Simulation summary

According to HSE06 hybrid DFT, Ga$_3$InP$_2$Sb$_2$ (P-4m2) has a computed largest eigenvalue gap in the neighborhood of the Fermi level of 0.766 eV and a computed electronic gap between occupied and empty levels of 0.766 eV. According to DFT-LDA, a tellurium dopant on a bismuth site (Te$_{Bi}$) in Bi$_2$Ge$_3$O$_9$ (P6$_3$/m) (1 out of 4) has a computed largest eigenvalue gap in the neighborhood of the Fermi level of 2.975 eV and a computed electronic gap between occupied and empty levels of 0.000 eV. At the r2SCAN meta-GGA level, a gallium dopant on a boron site (Ga$_{B}$) (site 1 of 2) in Al$_3$InB$_2$As$_6$ (P1) (1 out of 8) shows a computed largest eigenvalue gap in the neighborhood of the Fermi level of 0.264 eV and a computed electronic gap between occupied and empty levels of 0.264 eV. According to rMS-RPBEl, a neutral silicon vacancy defect (Vac$_{Si}$) in Ca$_3$SiO (Pm-3m) (40 atoms/cell) (remark: doubtful: the moment doesn't fit the electron count, so bands are partly filled on this k-mesh) has a computed largest eigenvalue gap in the neighborhood of the Fermi level of 0.372 eV and a computed electronic gap between occupied and empty levels of 0.000 eV. In the lab, undoped Ca3SiO (Pnma) shows a band gap of 0.87 eV (powder, diffuse reflectance). At the HSE06 hybrid DFT level, a neutral arsenic-on-antimony antisite defect (As$_{Sb}$) (site 3 of 5) in Al$_6$In$_2$As$_3$Sb$_5$ (R3m) (48 atoms/cell) shows a computed largest eigenvalue gap in the neighborhood of the Fermi level of 0.437 eV and a computed electronic gap between occupied and empty levels of 0.437 eV. At the DD-r2SCANH level, As substituting for O (next to 2 Ti) in BaTiO3 (Amm2) (1 in 24) shows a computed largest eigenvalue gap in the neighborhood of the Fermi level of 1.702 eV, a computed electronic gap between occupied and empty levels of 1.702 eV, a total magnetic moment per cell of 1 μB and a largest on-site spin moment of 0.425 μB. Experimentally, undoped BaTiO3 (tetragonal, P4mm) has a band gap of 3.2 eV (approximate). At the HSE06 hybrid DFT level, a neutral H interstitial in Cs5Nb2S4Br9 (Immm) (40-atom cell) shows a computed largest eigenvalue gap in the neighborhood of the Fermi level of 1.219 eV, a computed electronic gap between occupied and empty levels of 1.144 eV, a total magnetic moment per cell of 1 μB and a largest on-site spin moment of 0.450 μB. At the MS1 level, a zirconium dopant on a barium site (Zr$_{Ba}$) (6-fold site) in palmierite-type V$_2$Ba$_3$O$_8$ (doped with 16.7% zirconium) (remark: doubtful: the cells may differ in a second way, such as a distortion that only some of them made, so their differences needn't come from the stated change) shows a computed largest eigenvalue gap in the neighborhood of the Fermi level of 2.474 eV and a computed electronic gap between occupied and empty levels of 1.290 eV. In the lab, undoped V2Ba3O8 (rhombohedral, R-3m) shows an optical gap of 4.0 eV (fundamental absorption boundary, optical absorption). At the DFT (PBEsol) level, a lutetium dopant on a hafnium site (Lu$_{Hf}$) in cubic Hf$_3$N$_4$ (I-43d) (1 out of 24) shows a computed largest eigenvalue gap in the neighborhood of the Fermi level of 1.048 eV and a computed electronic gap between occupied and empty levels of 0.000 eV. As measured, undoped Hf3N4 (I-43d) has a band gap of 2.05 eV (soft X-ray absorption and emission spectroscopy). At the DFT-LDA level, a hafnium dopant on a magnesium site (Hf$_{Mg}$) in ilmenite-type MgGeO$_3$ (1 out of 8) shows a computed largest eigenvalue gap in the neighborhood of the Fermi level of 2.453 eV and a computed electronic gap between occupied and empty levels of 1.248 eV. Experimentally, undoped MgGeO3 (Pbca) has an optical gap of 5.68 eV (polycrystal, 295 K, diffuse reflectance). According to HISS, Zn$_2$HgSeTe$_2$ (P3m1) has a computed largest eigenvalue gap in the neighborhood of the Fermi level of 0.782 eV and a computed electronic gap between occupied and empty levels of 0.782 eV. According to r2SCAN meta-GGA, ScYLa$_2$O$_6$ (R3) has a computed largest eigenvalue gap in the neighborhood of the Fermi level of 4.429 eV and a computed electronic gap between occupied and empty levels of 4.429 eV.